First-principles data

compound & symmetry & system & experiment & theory & remark & result \\
\hline
Zn$_2$SnAs$_3$ & Cc, No. 9 & - & - & LDA & - & density of states within about 0.4 eV of the Fermi level 0.391 states/eV per atom \\
Ag$_2$InF$_5$ & Cmcm, No. 63 & +1% equibiaxial strain in (010) & - & r2SCAN & doubtful & hole mass (harmonic mean over directions) 4.000 m_e \\
C$_{10}$H$_{10}$O$_2$S$_2$ & C2/c, No. 15 & -1.5% equibiaxial strain in (010) & - & r2SCAN+rVV10 & - & energy relative to the unstrained cell 0.528 meV/atom; mean in-plane stress, positive in tension -0.606 GPa \\
Hf$_3$Al & Pm-3n, No. 223 & - & - & AM05 & - & bulk modulus 117 GPa \\
In$_4$Cd$_3$ & R-3m, No. 166 & pressure: 3 GPa & - & r2SCAN & doubtful & density of states within about 0.2 eV of the Fermi level 0.390 states/eV per atom \\
LaF$_3$ & P6$_3$/mmc, No. 194 & - & volume = 13.70 Å³/atom (diffraction) & PET-MAD-S 1.6 (machine-learned potential) & - & volume 13.8 Å³/atom \\
BiSbP$_2$Te$_6$ & Cm, No. 8 & - & - & r2SCAN+D3(BJ) & - & volume 30.9 Å³/atom \\
BaCaCo2Si2 & P4mm & - & - & OFR2 & - & energy of formation -0.50 eV/atom \\
ordered Sn$_{0.5}$Ge$_2$Si$_{0.5}$N$_4$ & Pm, No. 6 & shear strain of +5.4% between the [100] and [010] directions & - & HSE06@PBE & - & computed band gap 3.31 eV \\
BaTiS$_4$ & C2/c, No. 15 & +1% equibiaxial strain in (100) & - & HSE06 & - & computed smallest direct gap 2.425 eV \\
ordered Mg$_{0.5}$Hg$_{0.5}$S$_{0.25}$Se$_{0.75}$ & R3m, No. 160 & +1.5% uniaxial strain parallel to [1-100] & - & B1WC & - & computed band gap 0.85 eV \\
TaMoCo$_5$Ni & P4/mmm, No. 123 & - & - & r2SCAN+SOC & - & density of states within about 0.2 eV of the Fermi level 0.371 states/eV per atom; largest spin moment on one atom 0.579 μB; largest orbital moment on one atom, in size 0.019 μB \\
CrB-type YCo & - & - & - & r2SCAN & - & density of states within about 0.2 eV of the Fermi level 0.964 states/eV per atom; mean Fermi velocity 1.821 10⁵ m/s \\
La4Ga3FeO12 & P-1 & - & - & HSE06 & - & energy of formation -2.78 eV/atom \\
MnFe$_2$Co & I4/mmm, No. 139 & - & - & PBEsol+DMFT & - & computed band gap 0.00 eV \\
C$_6$H$_{20}$Cl$_2$N$_2$O$_{10}$ & C2/c, No. 15 & pressure: 6 GPa & - & rVV10 & - & longest distance from Cl to its first shell of neighbours 1.479 Å; change in volume -15.29 % \\
ordered In$_{0.5}$Al$_{0.5}$BN$_2$ & P3m1, No. 156 & - & - & HSE06 & - & lattice constant a 2.928 Å; lattice constant c 9.874 Å; density 4.971 g/cm³; mean distance to the nearest neighbour 1.682 Å \\
AlB$_4$N$_5$ & I-4m2, No. 119 & -1% equibiaxial strain in (100) & - & r2SCAN & - & computed band gap 3.84 eV \\
CaRuCuSi$_2$ & F222, No. 22 & F222 ordered phase & - & MACE-MPA-0 (machine-learned potential) & - & shear modulus (Hill average) 50.39 GPa; Young's modulus (Hill average) 129.6 GPa; highest zone-centre vibration of the computed cell 346.4 cm⁻¹; energy relative to the I-4m2 order -22.39 meV/atom; Poisson's ratio (Hill average) 0.286; longitudinal speed of sound in a polycrystal 5.713 km/s \\
Cu2Al3 & I4/mmm & - & - & PBEsol & - & density of states within about 0.2 eV of the Fermi level 0.343 states/eV per atom \\
LiSbF6 & Fm-3m & - & - & PBEsol & - & lowest optical phonon at the zone centre (negative if imaginary) -49.83 cm⁻¹ \\
HfZr2Pt4As4 & Pm & - & - & r2SCAN & - & reflectance at 589 nm 48.68 %; refractive index at 589 nm 4.025; extinction coefficient at 589 nm 2.474; refractive index at 193 nm 2.085; extinction coefficient at 193 nm 1.983 \\
Ti$_2$Sn & P6$_3$/mmc, No. 194 & shear strain of +3.6% between the [1-100] and [0001] directions & - & r2SCAN & doubtful: the average over energy may be far from the value at the Fermi level itself, and can even change the other way & density of states within about 0.2 eV of the Fermi level 0.485 states/eV per atom \\
Rb2SnH5F & I4mm & - & - & HSE06+BSE & - & median energy of the optical transitions 6.280 eV \\
In4AlP4Sb & Imm2 & -1.5% biaxial strain in the (001) plane & - & PBEsol & - & median energy of the optical transitions 3.826 eV; energy relative to the unstrained cell 3.267 meV/atom; mean in-plane stress, positive in tension -1.354 GPa \\
Y$_2$Si$_2$O$_7$ & P2$_1$/m, No. 11 & -2% equibiaxial strain in (001) & unstrained Y2Si2O7 (P21/m): volume = 12.79 Å³/atom (diffraction) & PET-OMat-S+D3(BJ) (machine-learned potential) & - & volume 12.6 Å³/atom \\
PbSnO$_3$ & C2/m, No. 12 & - & PbSnO3 (Fd-3m): volume = 15.39 Å³/atom (diffraction) & rev-vdW-DF2 & - & volume 15.7 Å³/atom \\
Y3O & R-3c & - & - & MACE-MPA-0 (machine-learned potential) & - & volume 23.3 Å³/atom \\
Ba$_2$MnIn$_2$O$_6$ & R-3m, No. 166 & - & - & HSE06 & - & largest spin moment on one atom 3.075 μB \\
ZrTiSi & I4/mmm & - & - & PET-OMat-S (machine-learned potential) & - & volume 17.6 Å³/atom \\
ZnAsP & I2$_1$2$_1$2$_1$, No. 24 & - & - & PET-OMat-S (machine-learned potential) & - & lowest optical phonon at the zone centre (negative if imaginary) 74.43 cm⁻¹ \\
β-NbPt$_3$ & - & - & - & SG4 & - & computed band gap 0.00 eV \\